ScGaSb2 (space group R-3m, #166) by optB88-vdW => ΔE_f -0.32 eV per atom
NbMo3N4 (space group P-3m1, #164), lattice parameters set to HfMo3N4 values by PBE => density of states within about 0.2 eV of the Fermi energy 0.473 states/eV per atom
Ag2In2Sb (space group Cm, #8) by PBEsol => density ρ 8.625 g/cm³, ⟨d_NN⟩ 2.949 Å, a 9.653 Å, lattice parameter b 4.361 Å, unit-cell edge length c 6.807 Å, angle between the a and c axes of the conventional cell 130.3 degrees
PbSi2C2Sn (space group P3m1, #156), lattice parameters set to GeSi2C2Sn values by PBEsol => density of states within about 0.2 eV of the Fermi energy 0.261 states/eV per atom
Zr2Ni8AgGa (space group R3m) by PBEsol (remark: doubtful: it includes the strain energy of another functional's geometry) => ΔE_f -0.40 eV per atom
WS2, ultrathin sheet, +1.5% uniaxial strain along the shortest lattice vector by Stillinger-Weber (force field) (remark: without LO-TO splitting) => highest Γ-point phonon frequency 486 cm^-1
Pb2ZrTiO6 (space group Amm2) by RPBE (remark: doubtful) => hole effective mass (harmonic mean over directions) 0.601 m_0
In5GaSb6 (space group Pm, #6) by revPBE (remark: doubtful: it includes the strain energy of another functional's geometry) => ΔE_f -0.15 eV per atom
Cu2InGaO4 (space group P-3m1, #164) by HSEsol => calculated minimum vertical band gap 2.673 eV
Ta3WC4 (space group C2/m, #12), +1.5% equibiaxial strain in (001) by PBE => density of states within about 0.2 eV of the Fermi energy 0.360 states/eV per atom, E_strain 9.885 meV atom⁻¹, direction-averaged in-plane stress σ_ip (positive for tension) 9.883 GPa
TiMoN2 (space group P63/mmc, #194), -1% equibiaxial strain in (0001) by PBE+rVV10L => density of states within about 0.2 eV of the Fermi energy 0.360 states/eV per atom
YSc2InN4 (space group I4/mmm, #139) by PBEsol (remark: doubtful) => average electronic part of the relative permittivity 10.41
Na5Cl4Br (space group I4/mmm) by PBE => V/N 24.3 Å³ per atom
TaWCN (space group P3m1, #156) by SevenNet-0 (machine-learned potential) => bulk modulus B 306 GPa
In3ScAl2N6 (space group P31m, #157), -0.8% strain applied along the [11-20] axis by AM05 => conduction-band effective mass 0.19 m_0
KLuS2 (space group R-3m, #166), -1.5% equibiaxial strain in (10-10) by PBEsol => V/N 23.4 Å³ per atom [experiment: unstrained KLuS2 (R-3m): volume 24.61 Å³/atom (301 K, diffraction)]
TiWO5 (space group Pmn21) by PBEsol => ΔE_f -2.50 eV per atom
cubic perovskite BaTiO3 by PBE0 => calculated E_gap 3.92 eV [experiment: band gap 3.41 eV (thermal gap from high-temperature equilibrium conductivity (above 600 C), conductivity minimum vs PO2)]
ScAlIn2N4 (space group P2/m, #10), -2% equibiaxial strain in (001) by PBE (remark: without LO-TO splitting) => highest Γ-point phonon frequency 642 cm^-1
NiCuAl3 (space group P3m1, #156) by PBEsol => calculated E_gap 0.00 eV
wurtzite InAs (space group P63mc), -2% biaxial strain in the (0001) plane by SevenNet-0 (machine-learned potential) => minimum optical phonon frequency ω_min at the Γ point (imaginary modes negative) 41.01 cm^-1
PbCd4S4Se (space group I-4m2, #119) by PET-OMAD-S (machine-learned potential) => ΔE_f -0.54 eV per atom
Ti2TaNbB8 (space group Pmmm, #47) by PBEsol => distance from niobium to the furthest atom in its first coordination sphere 2.428 Å
InGa3N3As (space group P3m1, #156) by r2SCAN+D3(BJ) (remark: doubtful: the k-mesh, or the interpolation on it, may be too coarse) => density of states within about 0.2 eV of the Fermi energy 0.089 states/eV per atom
NbWSn2S8 (space group Cm, #8) by optB88-vdW => density of states within about 0.4 eV of the Fermi energy 0.367 states/eV per atom
NaInCl4 (space group R-3m) by PET-MAD-S 1.6 (machine-learned potential) (remark: without LO-TO splitting) => highest Γ-point phonon frequency 322 cm^-1
CdZnO2 (space group P3m1, #156), +4.5% equibiaxial strain in (0001) by PET-MAD-S 1.6 (machine-learned potential) => E_strain 21.94 meV atom⁻¹, direction-averaged in-plane stress σ_ip (positive for tension) 5.287 GPa
PtSn4 (space group Ccce), -0.75% biaxial strain in the (001) plane by LDA => density of states within about 0.2 eV of the Fermi energy 0.294 states/eV per atom, E_strain 1.116 meV atom⁻¹, direction-averaged in-plane stress σ_ip (positive for tension) -1.134 GPa
gray As by LDA => shear modulus (VRH average) 41.99 GPa, Young's modulus (Voigt–Reuss–Hill average) 102.1 GPa, Poisson's ratio (Hill) 0.215 [experiment: Young's modulus 75.8 GPa]
Ta5NbV2C8 (space group P2/m), +1% uniaxial strain along [100] by r2SCAN => a 6.287 Å, lattice parameter b 3.115 Å, unit-cell edge length c 8.785 Å, density ρ 11.54 g/cm³, ⟨d_NN⟩ 2.185 Å, smallest first-neighbour distance of niobium 2.205 Å
chalcopyrite ZnSiAs2 (space group I-42d, #122), lattice parameters set to ZnGeAs2 values by PBEsol => conduction-band effective mass 0.05 m_0
SnGeSi2O8 (space group C2, #5), +1% equibiaxial strain in (010) by MACE-MPA-0 (machine-learned potential) => E_strain 0.480 meV atom⁻¹, direction-averaged in-plane stress σ_ip (positive for tension) 0.464 GPa